Computed values

Compound & Space group & System & Method & Remark & top zone-centre optical mode [1/cm] & expt. \\
\hline
Ga2TeSe & R3m & - & MACE-MPA-0+D3(BJ) (machine-learned potential) & without LO-TO splitting & 264 & - \\
2H-SiC & No. 186 & -1.5% (0001) biaxial strain & CHGNet 0.3.0 (machine-learned potential) & without LO-TO splitting & 635 & unstrained SiC (3-layer polytype, F-43m): highest zone-centre phonon 795 cm⁻¹ (Raman) \\
NaCuSe & No. 129 & +2.4% biaxial strain in (110), no Poisson relaxation & PET-MAD-S 1.6+D3(BJ) (machine-learned potential) & without LO-TO splitting & 191 & - \\
TlGaPAs & No. 25 & - & PET-MAD-S 1.6 (machine-learned potential) & without LO-TO splitting & 306 & - \\
MgIn$_{3}$ & No. 221 & - & DFT (LDA) & without LO-TO splitting & 168 & - \\
Mn2Co5Ni & P4/mmm & - & PET-OMat-S (machine-learned potential) & without LO-TO splitting & 239 & - \\
InGaSeTe & P-6m2 & +1% biaxial strain in the (0001) plane, other dimensions held & PET-OMat-S+D3(BJ) (machine-learned potential) & without LO-TO splitting & 266 & - \\
Pb$_{2}$HfTiO$_{6}$ & No. 99 & - & DFT-PBEsol & without LO-TO splitting & 771 & - \\